DFT results

Ag2SnPbTe4 (space group Fmm2) by vdW-DF2 → formation enthalpy -0.12 eV atom⁻¹
Al2BNP2 (space group Cm) by PBEsol → mean atomic volume 13.8 Å^3/atom
YV2Al4 (space group I4/mmm), on the lattice of YTi2Al4 by r2SCAN → average nearest-neighbor distance ⟨dNN⟩ 2.737 Å, average of the 10 shortest interatomic distances from the V site 2.808 Å
Bi2InLaO6 (space group R3) by r2SCAN+rVV10 (remark: doubtful) → directionally averaged hole effective mass (harmonic mean) 4.045 m0
m-zirconia, shear strain of +1.5% between the [010] and [100] directions by LAK → theoretical direct band gap 4.373 eV; vs measured: unstrained ZrO2 (monoclinic, P21/c): smallest direct gap = 5.3 eV (electron energy loss spectroscopy)
CN4Si2 (space group Aea2), uniaxially strained by +1% along [010], zero transverse strain by r2SCAN+rVV10 (remark: doubtful: the result may have an error that comes from the set-up or the analysis) → conduction-band effective mass 0.97 m0
NbRh (space group Cmmm) by LDA (remark: doubtful: it includes the strain energy of another functional's geometry) → formation enthalpy -0.39 eV atom⁻¹
Sc8In2AlGa (space group Imm2) by r2SCAN → D(E) averaged from about 0.4 eV below to about 0.4 eV above EF 1.068 states/eV per atom
ordered HgGaS1.5Te0.5 (space group Pm) by LDA → mean atomic volume 22.9 Å^3/atom
AsCaNa (space group F-43m), lattice fixed to that of NaCaP by r2SCAN → strong-absorption edge at α = 10 × 10⁴ cm⁻¹ 2.508 eV, R at 589 nm 24.04 %, real refractive index (589 nm) 2.924, absorption index k at 589 nm 0.006, real refractive index (193 nm) 1.050, absorption index k at 193 nm 1.822
Ba2Ir3Pt (space group C2/m) by BLYP → theoretical VBM–CBM gap 0.00 eV
GePu (space group Pnma) by r2SCAN-L → net spin moment 2.90 Bohr magnetons per atom
cobalt(II) sulfide (space group I4/m) by PBEsol → mean atomic volume 13.3 Å^3/atom; vs measured: CoS (P63/mmc): volume = 12.66 Å³/atom (diffraction)
Cu3Mg3Sb4 (space group P-43m) by r2SCAN → D_calc 5.144 g cm⁻³, average nearest-neighbor distance ⟨dNN⟩ 2.673 Å, length of lattice vector a 6.234 Å, average of the 6 shortest interatomic distances from the Sb site 2.723 Å
Mn2Sn2Y (space group I4/mmm) by WC (remark: not the ground state) → D(E) averaged from about 0.2 eV below to about 0.2 eV above EF 0.892 states/eV per atom, spin polarisation of the electronic states near the Fermi level -53.88 %, maximum atom-resolved spin moment 3.597 μ_B
BiHf4Ni4Sb3 (space group Amm2) by SevenNet-l3i5 (machine-learned potential) (remark: doubtful: it includes the strain energy of another functional's geometry) → relative energy E_rel (reference: Fmm2 ordering) -0.933 meV atom⁻¹